Calculated properties

| crystal | space group | system | functional | remark | result | observed |
|---|---|---|---|---|---|---|
| cubic LiZrIrSn | F-43m | - | DFT-LDA | - | elastic constant C44 112.8 GPa; VRH Poisson's ratio 0.285; polycrystalline longitudinal elastic wave velocity vl 5.177 km/s; transverse elastic wave velocity in the polycrystal 2.837 km/s; Debye temperature (elastic) 371.9 K | - |
| tetragonal K2CaCdSb2 | P-4m2 | - | r2SCAN meta-GGA | doubtful | orientationally averaged effective hole mass (harmonic average) 0.398 m₀ | - |
| rhombohedral InGa5TlSb7 | R3m | - | r2SCAN meta-GGA | - | theoretical density 5.830 g cm⁻³; mean nearest-neighbour (NN) spacing 2.693 Å; cell parameter a 4.436 Å; cell parameter along the c axis 76.22 Å; ⟨dNN⟩ (Tl site, 4-fold coordination) 2.828 Å | - |
| tetragonal aluminum niobate | I-4m2 | - | HSE06 hybrid DFT | - | theoretical VBM–CBM gap 3.2 eV | - |
| tetragonal CsRbH2Br4 | I422 | - | DFT (PBEsol) | - | polycrystalline shear modulus in the Voigt-Reuss-Hill approximation 5.27 GPa; Young's modulus E in the Hill approximation 13.69 GPa; elastic constant C11 18.57 GPa; elastic constant C12 11.03 GPa; elastic constant C13 7.48 GPa | - |
| tetragonal cadmium thiogallate | P-42m | - | DFT (PBEsol) | - | cell volume per atom 22 A^3/atom | CdGa2S4 (I-4): volume = 22.37 Å³/atom (diffraction) |
| MgPb2HgTe4 | P2/m | - | rVV10 | doubtful: it includes the strain energy of another functional's geometry | enthalpy of formation -0.3 eV/atom | - |
| rhombohedral ScSbNi2O6 | R3 | - | PBEsol+SOC | not the ground state | highest spin moment of any atom 1.547 Bohr magnetons; largest magnitude of the atomic orbital moment μL 0.133 Bohr magnetons | ordered moment = 1.72 μB (for Ni, 4 K, neutron powder diffraction) |
| NbWAl | I4mm | on the lattice of VWAl | DFT (PBEsol) | - | electronic density of states near the Fermi level (within about 0.2 eV) 0.549 states/eV per atom; average Fermi velocity 4.121 10⁵ m/s; direction-averaged Drude plasma frequency 4.341 eV; unscreened plasma energy in the basal plane 4.197 eV; Drude plasma frequency for light polarized along c 4.616 eV; orientation-averaged ρλ product 12.62 10⁻¹⁶ Ω m² | - |
| orthorhombic LaMg | Cmcm | - | DFT (PBEsol) | - | electronic density of states near the Fermi level (within about 0.2 eV) 1.006 states/eV per atom; average Fermi velocity 3.232 10⁵ m/s; direction-averaged Drude plasma frequency 3.700 eV; orientation-averaged ρλ product 15.54 10⁻¹⁶ Ω m² | - |
| rhombohedral nickel metasilicate | R-3 | -2.25% axial strain in the [0001] direction | r2SCAN meta-GGA | without LO-TO splitting | ω_max(Γ) 804 cm^-1 | - |
| cubic MgAgPtZn | F-43m | - | r2SCAN meta-GGA | - | theoretical density 10.48 g cm⁻³; mean nearest-neighbour (NN) spacing 2.724 Å; cell parameter a 6.290 Å; ⟨dNN⟩ (Ag site, 8-fold coordination) 2.724 Å | - |
| CaZnGa2Al | F222 | - | DFT (PBEsol) | - | cell volume per atom 19 A^3/atom | - |
| TiW3B4 | Pmm2 | - | r2SCAN meta-GGA | - | electronic density of states near the Fermi level (within about 0.2 eV) 0.324 states/eV per atom | - |
| hexagonal ZrCuIn | P63/mmc | - | HISS | - | theoretical VBM–CBM gap 0.0 eV | - |
| TaNO | I41md | -1.5% biaxial strain in the (001) plane | DFT (PBEsol) | - | static dielectric constant 30 | - |